[r²SCAN] LuYSb₂ (lutetium yttrium antimonide) in R-3m: resistivity ρ at 300 K = 21.8 uOhm cm
[r²SCAN] ScCoAl₅ intermetallic in P4/mmm: resistivity ρ at 300 K = 10.8 uOhm cm
[PBEsol] La3AlBr3 in Pm-3m: resistivity ρ at 300 K = 25.3 uOhm cm
[PBEsol] MgAg₇ intermetallic in P4/mmm: resistivity ρ at 300 K = 2.7 uOhm cm
[PBEsol] Cu₃In₂Ga intermetallic in P6/mmm: resistivity ρ at 300 K = 9.3 uOhm cm
[r²SCAN] LiHo₂Ni₂B₆ (lithium holmium nickel boride) in Cmmm: resistivity ρ at 300 K = 27.5 uOhm cm
[PBEsol] LuPt₂Au intermetallic in P4/mmm: resistivity ρ at 300 K = 13.8 uOhm cm
[r²SCAN] CaPd₂As₂ (calcium palladium arsenide) in I4/mmm: resistivity ρ at 300 K = 26.6 uOhm cm
[r²SCAN] BaIn₂ intermetallic in Imma: resistivity ρ at 300 K = 44.4 uOhm cm
[r²SCAN] La₂Ga₂I (lanthanum gallium iodide) in P6₃/mmc: resistivity ρ at 300 K = 55.2 uOhm cm
[PBEsol] CaBi2 in Cmcm: resistivity ρ at 300 K = 25.4 uOhm cm [measured: resistivity = 47.34 μΩ cm (single crystal, 300 K, PPMS)]
[r²SCAN] Ti₂TcRh intermetallic in Fm-3m: resistivity ρ at 300 K = 8.9 uOhm cm
[PBEsol] CeSi₂ (cerium silicide) in P6/mmm: resistivity ρ at 300 K = 14.4 uOhm cm [measured: CeSi2 (I41/amd): resistivity = 408 μΩ cm (293 K)]
[r²SCAN] Sc₃BBi in Pm-3m: resistivity ρ at 300 K = 36.1 uOhm cm
[PBEsol] PaGe (protactinium germanide) in Fm-3m: resistivity ρ at 300 K = 14.7 uOhm cm
[r²SCAN] LaCoBeP₂ (lanthanum cobalt beryllium phosphide) in I-4m2: resistivity ρ at 300 K = 45.0 uOhm cm
[PBEsol] LiBaSnGe (lithium barium tin germanide) in Cmcm: resistivity ρ at 300 K = 41.7 uOhm cm
[PBEsol] Zr₃CN₂ in I4/mmm: resistivity ρ at 300 K = 12.9 uOhm cm
[r²SCAN] BaCo₂In₆Ga₃ intermetallic in P6/mmm: resistivity ρ at 300 K = 19.3 uOhm cm
[PBEsol] LaGeBi in Cmcm: resistivity ρ at 300 K = 16.1 uOhm cm
[PBEsol] YCd₂ intermetallic in P6/mmm: resistivity ρ at 300 K = 24.6 uOhm cm
[r²SCAN] NaMg₂Pd₂Pt intermetallic in P4/mmm: resistivity ρ at 300 K = 3.2 uOhm cm
[r²SCAN] Nb2BeBP in P-6m2: resistivity ρ at 300 K = 29.8 uOhm cm
[r²SCAN] Ti₂TlC (titanium thallium carbide) in P6₃/mmc: resistivity ρ at 300 K = 12.2 uOhm cm